Simulation summary

Nb$_5$TaC$_6$ [R32, #155], -1.5% biaxial strain in (0001), no Poisson relaxation
functional: DFT (PBEsol)
computed bandgap: 0.00 eV

Cu$_2$Se [Pn-3m, #224]
functional: hybrid DFT (HSE06)
V/N: 24.1 Å³/atom
experiment: Cu2Se (F-43m): volume 16.60 Å³/atom (diffraction)

ScYCs$_2$Se$_4$ [P-3m1, #164]
functional: DFT (PBEsol)
V/N: 29.7 Å³/atom

1T-HfS2 [P-3m1]
functional: HSE06+BSE
ground-state direct-exciton binding energy: 0.260 eV
energy of the lowest optically active exciton: 2.494 eV

Cu2MoCl6 [R-3], -0.75% biaxial strain in the (0001) plane
functional: r²SCAN+D3(BJ)
strain perpendicular to the (0001) plane: 0.403 %

Al$_6$NiIrRu$_4$ [P4mm, #99]
functional: r²SCAN+rVV10
density of electronic states g(E) within roughly 0.4 eV on either side of the Fermi level: 0.512 states/eV per atom

Co$_6$Hf$_2$B [Fm-3m, #225]
functional: TPSS
remark: doubtful: it includes the strain energy of another functional's geometry
heat of formation: -0.44 eV atom⁻¹

TiSSe [Pc, #7]
functional: PET-OMAD-S (machine-learned potential)
V/N: 25.7 Å³/atom

NiPd$_2$Ta [I4/mmm, #139]
functional: EAM (force field)
remark: doubtful: it relaxed to a cell whose proportions differ from the given one's by over 8%
Voigt–Reuss–Hill shear modulus: 35.98 GPa
Hill Young's modulus E$_H$: 102.2 GPa
C$_{11}$: 258.0 GPa
C$_{12}$: 254.0 GPa
C$_{13}$: 165.2 GPa
C$_{33}$: 252.4 GPa

Mo4SiC2P [P-6m2]
functional: DFT (r2SCAN)
heat of formation: -0.16 eV atom⁻¹

Ni$_4$ZrHf [P-3m1, #164]
functional: MACE-MPA-0 (machine-learned potential)
wavenumber of the lowest-lying optical phonon at the Brillouin zone centre (negative if imaginary): 71.48 1/cm

AlZnTi [P6$_3$/mmc, #194]
functional: MS1
remark: doubtful
density of electronic states g(E) within roughly 0.2 eV on either side of the Fermi level: 0.483 states/eV per atom

CuAgC8N6 [Cm]
functional: r²SCAN+D3(BJ)
heat of formation: 0.40 eV atom⁻¹

α-MoNiO$_4$, +0.8% equibiaxial strain in (100)
functional: hybrid DFT (HSE06)
V/N: 12.3 Å³/atom

Pd$_3$Pt$_2$ [I4/mmm, #139]
functional: hybrid DFT (HSE06)
density of electronic states g(E) within roughly 0.2 eV on either side of the Fermi level: 1.210 states/eV per atom
Voigt–Reuss–Hill shear modulus: 40.02 GPa
Hill Young's modulus E$_H$: 113.1 GPa
C$_{11}$: 290.0 GPa
C$_{12}$: 167.7 GPa
C$_{13}$: 192.3 GPa

fluorite-type SnO$_2$
functional: vdW-DF2
C$_{44}$: 7.13 GPa
Poisson's ratio (Hill): 0.370
experiment: SnO2 (P42/mnm): Poisson's ratio 0.29 (298 K)

Ni$_2$CoRu$_5$ [I4/mmm, #139], at 8 GPa
functional: DFT (PBEsol)
V/N: 12.0 Å³/atom

barite-type CrBaO$_4$
functional: r²SCANh
photon energy at which the absorption coefficient reaches 10 μm⁻¹: 3.866 eV
589 nm reflectivity: 13.70 %
refractive index at 589 nm: 2.175
k at 589 nm: 0.000
refractive index at 193 nm: 1.981
k at 193 nm: 0.972
experiment: refractive index 1.96 (hashemite, at 589 nm, orthorhombic)

Ba4SnF10 [I4/m]
functional: M06-SX
computed smallest direct gap: 6.424 eV

TiZrO4 [C2/m], +3% uniaxial strain along [001]
functional: v2-sregTM
computed smallest direct gap: 3.592 eV
experiment: unstrained TiZrO4 (alloy, Pbcn): band gap 3.65 eV (diffuse reflectance at room temperature)

Zr$_2$AlLiO$_6$ [Pmm2, #25]
functional: DFT (r2SCAN)
remark: doubtful
directionally averaged hole effective mass (harmonic mean): 1.809 mₑ

C2H6Zn [P21/c], on the lattice of C2H6Cd
functional: rVV10
remark: doubtful
directionally averaged hole effective mass (harmonic mean): 2.762 mₑ

Sn$_8$Ru [P-62m, #189]
functional: AM05
heat of formation: -0.06 eV atom⁻¹

Zr4S5Se2Te [P3m1], at 8 GPa
functional: GFN1-xTB (tight binding)
remark: doubtful: it relaxed to a cell whose proportions differ from the given one's by over 8%
V/N: 19.8 Å³/atom

NiRb$_3$O$_2$ [P4$_2$/mnm, #136]
functional: hybrid DFT (HSE06)
total magnetic moment per atom: 0.17 μ_B/atom

Zn$_2$Si$_2$PSb$_2$As [C2, #5], +4.5% equibiaxial strain in (001)
functional: DFT (r2SCAN)
V/N: 25.0 Å³/atom

CsPo [Fm-3m, #225]
functional: DFT (r2SCAN)
heat of formation: -0.44 eV atom⁻¹

La3RuSn [Pm-3m]
functional: DFT (r2SCAN)
bulk modulus K: 57 GPa

HfLi4Zn [F-43m]
functional: SOGGA
computed bandgap: 0.00 eV

HfY$_4$Ge$_3$O$_{14}$ [R-3m, #166]
functional: SevenNet-0+D3(BJ) (machine-learned potential)
Voigt–Reuss–Hill shear modulus: 91.52 GPa
Hill Young's modulus E$_H$: 236.6 GPa
C$_{11}$: 312.6 GPa
C$_{12}$: 128.4 GPa
C$_{13}$: 140.9 GPa
C$_{33}$: 269.4 GPa

BiLi$_2$LaS$_4$ [P2/m, #10]
functional: DFT (r2SCAN)
V/N: 22.2 Å³/atom

MnGeO$_4$ [C2/m, #12]
functional: DFT (r2SCAN)
total magnetic moment per atom: 0.50 μ_B/atom